{"compound": "rhombohedral Ga₇AlN₂P₆", "space_group": "R3m", "method": "MACE-MPA-0 (machine-learned potential)", "cell volume per atom [Å3/atom]": 18.3}
{"compound": "Ruddlesden-Popper Sr₂TiO₄", "system": "at 8 GPa", "method": "hybrid DFT (HSE06)", "calculated direct band gap [eV]": 3.660}
{"compound": "tetragonal Zn₈SnSiGe₂", "space_group": "I4/mmm", "method": "PET-OMat-S (machine-learned potential)", "lowest q = 0 optical phonon frequency ν_opt (minus sign if imaginary) [cm-1]": -31.51}
{"compound": "AlB2-type ScB2", "space_group": "P6/mmm", "system": "-1% uniaxial strain along [1-100]", "method": "MACE-MPA-0 (machine-learned potential)", "strain-induced change in total energy [meV/atom]": 1.440, "σ_uniaxial (tensile > 0) [GPa]": -4.622}
{"compound": "rhombohedral magnesium zinc tin oxide (MgZn₃SnO₆)", "space_group": "R3m", "system": "under uniaxial strain of -0.5% in the [11̄00] direction", "method": "DFT (PBEsol)", "calculated energy gap [eV]": 0.22}
{"compound": "spinel CoNi₂S₄", "system": "under biaxial strain of -1.2% in the (001) plane", "method": "DFT (PBEsol)", "cell volume per atom [Å3/atom]": 13.9}
{"compound": "orthorhombic ZnSiP₂", "space_group": "Pmn2₁", "method": "hybrid DFT (HSE06)", "remark": "doubtful: it includes the strain energy of another functional's geometry", "energy per atom referenced to the I4̄2d atomic arrangement [meV/atom]": 90.83}
{"compound": "monoclinic Ge₃Si₅", "space_group": "Cm", "system": "under uniaxial strain of -1.5% in the [100] direction", "method": "GFN1-xTB (tight binding)", "strain-induced change in total energy [meV/atom]": 2.058, "σ_uniaxial (tensile > 0) [GPa]": -1.921}
{"compound": "rhombohedral manganese cobalt sulfide (Mn₃Co₃S₈)", "space_group": "R3̄m", "system": "under biaxial strain of -1.2% in the (0001) plane", "method": "DFT (PBE)", "electronic density of states near the Fermi level (within about 0.4 eV) [states/eV per atom]": 0.605, "spin polarization ratio near the Fermi energy [%]": 13.17, "largest atomic spin magnetic moment [Bohr magnetons]": 2.769, "strain-induced change in total energy [meV/atom]": 2.083, "avg. in-plane stress (+ = tension) [GPa]": -1.715}
{"compound": "trigonal MgZn₇S₆Se₂", "space_group": "P3m1", "method": "DFT (PBEsol)", "CBM effective mass [m0]": 0.16}
{"compound": "tetragonal LiOH", "space_group": "P4/nmm", "system": "under uniaxial strain of -0.75% in the [100] direction", "method": "PBE+D3(BJ)", "low-frequency dielectric constant": 7.1}
{"compound": "trigonal chromium molybdenum nitride (CrMoN₂)", "space_group": "P3̄m1", "method": "SevenNet-l3i5 (machine-learned potential)", "remark": "without LO-TO splitting", "highest phonon wavenumber at q = 0 (without LO–TO splitting) [cm-1]": 641}
{"compound": "VS2", "space_group": "P-3m1", "system": "on the lattice of SnS2", "method": "HSEsol", "largest atomic spin magnetic moment [Bohr magnetons]": 1.169}
{"compound": "SnGeO2", "space_group": "P4/nmm", "system": "-1.5% biaxial strain in the (001) plane", "method": "rev-vdW-DF2", "cell volume per atom [Å3/atom]": 15.7}
{"compound": "Cu2CdGeO4", "space_group": "I4mm", "method": "SevenNet-0 (machine-learned potential)", "remark": "without LO-TO splitting", "highest phonon wavenumber at q = 0 (without LO–TO splitting) [cm-1]": 518}
{"compound": "alabandite (MnS)", "system": "at 12 GPa", "method": "revPBE", "remark": "not the ground state; without LO-TO splitting", "highest phonon wavenumber at q = 0 (without LO–TO splitting) [cm-1]": 287, "experiment": "MnS (rock salt, Fm-3m) at ambient pressure: highest zone-centre phonon = 185 cm⁻¹ (infrared reflectance)"}
{"compound": "rhombohedral iron cobalt sulfide (FeCo₃S₈)", "space_group": "R3̄", "method": "DFT (LDA)", "electronic density of states near the Fermi level (within about 0.4 eV) [states/eV per atom]": 0.557, "spin polarization ratio near the Fermi energy [%]": 30.21, "largest atomic spin magnetic moment [Bohr magnetons]": 0.698}
{"compound": "orthorhombic copper aluminum vanadium oxide (Cu₄AlVO₆)", "space_group": "F222", "method": "DFT (LDA)", "electronic density of states near the Fermi level (within about 0.4 eV) [states/eV per atom]": 0.494, "spin polarization ratio near the Fermi energy [%]": 45.06, "largest atomic spin magnetic moment [Bohr magnetons]": 0.843}
{"compound": "rhombohedral LaSb₂FeO₆", "space_group": "R3", "method": "DFT (PBEsol)", "reciprocal of the direction-averaged inverse hole effective mass [m0]": 2.902, "largest atomic spin magnetic moment [Bohr magnetons]": 3.914}
{"compound": "K2TaNbO6", "space_group": "P4mm", "system": "-1% biaxial strain in the (001) plane", "method": "vdW-DF-C09", "calculated direct band gap [eV]": 2.356}
{"compound": "cubic calcium barium oxide (Ca₃BaO)", "space_group": "Pm3̄m", "method": "DFT (PBEsol)", "enthalpy of formation [eV/atom]": -0.81}
{"compound": "Fe2CoNi", "space_group": "P4/mmm", "method": "DFT (PBEsol)", "a-axis length [Å]": 3.564, "lattice parameter c [Å]": 3.397, "calculated density [g/cc]": 8.823, "mean nearest-neighbour distance [Å]": 2.462}
{"compound": "orthorhombic Hg-Bi compound HgBi₂", "space_group": "Fmmm", "method": "DFT (PBE)", "calculated energy gap [eV]": 0.00}
{"compound": "orthorhombic magnesium tantalum oxide (MgTa₂O₆)", "space_group": "Cmmm", "method": "DFT (LDA)", "CBM effective mass [m0]": 0.92}
{"compound": "trigonal Sc₂TeSe", "space_group": "P3m1", "system": "under uniaxial strain of -2.25% in the [11̄00] direction", "method": "PBE+D3(BJ)", "a-axis length [Å]": 3.784, "lattice parameter c [Å]": 22.53, "calculated density [g/cc]": 5.215, "mean nearest-neighbour distance [Å]": 2.755, "shortest Te–neighbor distance in the first coordination shell [Å]": 2.787, "longest Te bond length in the first coordination shell [Å]": 2.914}
{"compound": "Si2GeSn", "space_group": "Pm", "system": "+1.5% biaxial strain in the (010) plane", "method": "DFT (PBE)", "calculated energy gap [eV]": 0.00}
{"compound": "ZnSe", "space_group": "R3m", "system": "+1% biaxial strain in the (0001) plane", "method": "Stillinger-Weber (force field)", "strain-induced change in total energy [meV/atom]": 1.611, "avg. in-plane stress (+ = tension) [GPa]": 1.163}
{"compound": "zinc-blende InAs", "space_group": "F4̄3m", "system": "under biaxial strain of -3% in the (001) plane", "method": "SevenNet-l3i5+D3(BJ) (machine-learned potential)", "lowest q = 0 optical phonon frequency ν_opt (minus sign if imaginary) [cm-1]": 207.8}
{"compound": "trigonal Au-Ag-In compound AuAg₃In₄", "space_group": "P3m1", "method": "PET-OMat-S (machine-learned potential)", "enthalpy of formation [eV/atom]": -0.01}
{"compound": "orthorhombic TiNiGeV", "space_group": "Pmn2₁", "method": "optB88-vdW", "calculated energy gap [eV]": 0.00}
{"compound": "trigonal indium gallium nitride (InGa₂N₃)", "space_group": "P3m1", "system": "under biaxial strain of +3% in the (0001) plane", "method": "DFT (LDA)", "CBM effective mass [m0]": 0.07}
{"compound": "Hf3Zr2N5", "space_group": "C2/m", "method": "SevenNet-0 (machine-learned potential)", "isotropic shear modulus μ (Hill approximation) [GPa]": 97.24, "E_Hill [GPa]": 260.5, "Voigt-Reuss-Hill Poisson ratio ν_VRH": 0.340, "speed of sound (longitudinal, polycrystalline) [km/s]": 6.042, "aggregate shear-wave velocity V_S [km/s]": 2.979, "θ_D from the mean sound velocity [K]": 435.6}